DFT results

* Fe₂Si₂Zr [#139]: AM05 density of states within about 0.2 eV of the Fermi energy 0.812 states/eV per atom
* MoReTe₄ [#187], at 6 gigapascals: DFT (LDA) density of states within about 0.2 eV of the Fermi energy 0.546 states/eV per atom
* Bi₂CsK₄Li [#156]: HSEsol computed band gap Eg 0.3 eV
* C₅H₈F₄N₂O [#15], at 1.5 gigapascals: DD-RSH-CAM computed band gap Eg 9.9 eV
* Rb2BaCd2Se4 [C2/m]: WC (remark: doubtful: it includes the strain energy of another functional's geometry) ΔHf -1.1 eV atom⁻¹
* AuCuO [#11], (100) in-plane biaxial strain of +1%, no out-of-plane cell relaxation: DFT-HSE06 computed band gap Eg 1.5 eV
* CZr₄ [#221]: PET-OMat-S (machine-learned potential) min. optical phonon freq. at Γ (imag. as negative) 136.9 cm^-1
* C₂H₈FN₄O₄P [#9], -1.5% axial strain along [001] at fixed cross-section: DD-RSH-CAM computed direct band gap 9.626 eV
* Al₂As₃Ga₂P [#156], +1% uniaxial strain parallel to [0001]: DFT-HSE06 computed band gap Eg 1.8 eV
* nevskite (bismuth monoselenide) [#164], -0.75% uniaxial strain parallel to [11̄00]: r²SCAN+D3(BJ) volume 30 Å^3/atom [measured: unstrained BiSe (Fm-3m): volume 26.87 Å³/atom (diffraction)]
* InMgSbSn [#99], -0.75% uniaxial strain parallel to [001]: DFT-HSE06 (remark: doubtful) density of states within about 0.2 eV of the Fermi energy 0.415 states/eV per atom, average vF 9.496 10⁵ m/s
* C₄H₅N₂O₃P [#14], at 1 gigapascals: rVV10 volume 10 Å^3/atom [measured: C4H5N2O3P (P21/c) at ambient pressure: volume 10.90 Å³/atom (293 K, diffraction)]
* orthorhombic molybdenum hemicarbide: DFT-r2SCAN volume 12 Å^3/atom
* ZrHg2Sb [I-4m2], -1.6% biaxial strain in the (001) plane: WC+SOC density of states within about 0.2 eV of the Fermi energy 0.490 states/eV per atom, average vF 4.451 10⁵ m/s
* AlSc₃ [#123], in the Pu₃Al lattice: r²SCAN-L density of states within about 0.4 eV of the Fermi energy 1.450 states/eV per atom
* C₂I₆SiY₆ [#12]: HSE12 computed direct band gap 1.365 eV
* alpha-carbon monoxide, -2.4% uniaxial strain parallel to [001]: r²SCAN+D3(BJ) (remark: doubtful: two programs disagree under rev-vdW-DF2) volume 20 Å^3/atom
* CaMnF6 [R-3]: revPBE0 (remark: doubtful: it relaxed to a cell whose proportions differ from the given one's by over 8%) volume 16 Å^3/atom
* Pb₃Te₄Y [#65]: HSEsol density of states within about 0.2 eV of the Fermi energy 0.430 states/eV per atom
* CrIn₂Ir₂NiTi₂ [#115]: LDA (VWN) density of states within about 0.2 eV of the Fermi energy 0.604 states/eV per atom, spin polarization near the Fermi level -32.73 %, maximum site-projected spin moment 1.491 μB
* InN₂SiTi₄ [#187]: PET-MAD-S 1.6 (machine-learned potential) min. optical phonon freq. at Γ (imag. as negative) 83.80 cm^-1
* Bi₅Ga [#15], at 6 gigapascals: DFT (LDA) density of states within about 0.4 eV of the Fermi energy 0.516 states/eV per atom
* CoMoNb [#8], at 5 gigapascals: DFT-r2SCAN volume 14 Å^3/atom
* cubic titanium trialuminide: DFT-PBEsol density of states within about 0.2 eV of the Fermi energy 0.592 states/eV per atom, average vF 5.206 10⁵ m/s